First-principles data

Crystal & Symmetry & Method & Result & lab value \\
\hline
LiScSe2 & P4_2/mmc & DD-r2SCANH with spin-orbit coupling & difference between the lowest direct and fundamental band gaps (E_dir − E_g) in DD-r2SCANH 0.00 eV & - \\
ZrBr & P4/nmm & DFT (PBE) & cell volume per atom 27.2 Å³/atom & ZrBr (R-3m): volume = 24.86 Å³/atom (diffraction) \\
YNi3B & Pm-3m & DFT (r2SCAN) & theoretical density 7.20 g/cc; E_hull (compound itself excluded from the hull) 129 meV/atom; cohesive energy E_c 5.21 eV/atom; electronic DOS g(E_F) 0.77 per eV per atom & - \\
Rb3CuSnO5 & P21/m & a learned potential, which relaxed it where DFT didn't & MLIP-relaxed volume 19.85 Å³/atom; formation energy from geometry optimization with a machine learning interatomic potential alone -1.488 eV/atom; distance to the convex hull for the structure optimised solely with a machine-learnt potential 71 meV/atom & - \\
NaPb3 & P6_3/mmc & DFT (LDA) & cell volume per atom 27.5 Å³/atom & NaPb3 (Pm-3m): volume = 28.93 Å³/atom (diffraction) \\
Lu2Mn3Se6 & C222 & r2SCAN+rVV10 & formation energy from the elements -1.35 eV/atom & - \\
CsBrF6 & R-3m & DFT (PBE) & theoretical density 3.32 g/cc; E_hull (compound itself excluded from the hull) -157 meV/atom; cohesive energy E_c 2.67 eV/atom & - \\
NbI4 & Cmc2_1 & r2SCAN+rVV10 & cell volume per atom 36.4 Å³/atom & - \\
NiV2Se4 & C2/m & DFT (r2SCAN) & theoretical density 6.01 g/cc & - \\
Tc2OsC & P-6m2 & DFT (r2SCAN) & formation energy from the elements -0.07 eV/atom & - \\
NaScSe2 & R-3m & hybrid DFT (HSE06) & total magnetic moment per atom 0.00 μB per atom & - \\
TlMo2F7 & I4/mmm & DFT (r2SCAN) & formation energy from the elements -2.38 eV/atom & - \\